First-principles data

We ran r²SCAN+rVV10 on monoclinic CsSiN$_{2}$H (space group C2/c, No. 15) and found that its calculated E$_{gap}$ is 3.0 eV.
We ran r²SCAN+rVV10, averaged at 300 K on NaLi2BiCl6 (space group R-3) and found that its direction-averaged hole mass is 4.61 mₑ.
When tetragonal lanthanum nickel phosphide (LaNi$_{2}$P$_{2}$) (space group I4/mmm, No. 139) is calculated with r²SCAN, the net magnetization is 0.0 μB/atom.
We ran r²SCAN on tetragonal gadolinium cobalt phosphide (Gd$_{3}$Co$_{2}$P$_{5}$) (space group I4/mmm, No. 139) and found that its calculated E$_{gap}$ is 0.0 eV.
We ran r²SCAN on tetragonal Mg$_{3}$Rh$_{8}$Tl$_{4}$Sn$_{3}$ intermetallic (space group I4/mmm, No. 139) and found that its cell volume per atom is 18 Å^3/atom.
We ran r²SCAN on orthorhombic TaON (space group Pca2$_{1}$, No. 29) and found that its calculated min. direct gap is 2.17 eV. Experiment gives TaON (C2/m) a smallest direct gap of 2.59 eV (powder, optical).
When InAs–GaAs alloy (47% GaAs) doped with Zn to 10^19.3 cm⁻³ and grown at 500 °C at anion share 0.2 is calculated with r²SCAN (remark: in holes, at the solubility limit), the log₁₀ of the upper limit on doping in cm⁻³ is 19.55.
When a (100)-oriented surface of scotlandite (PbSO$_{3}$) is calculated with r²SCAN+rVV10, the surface formation energy is 0.5 J/m².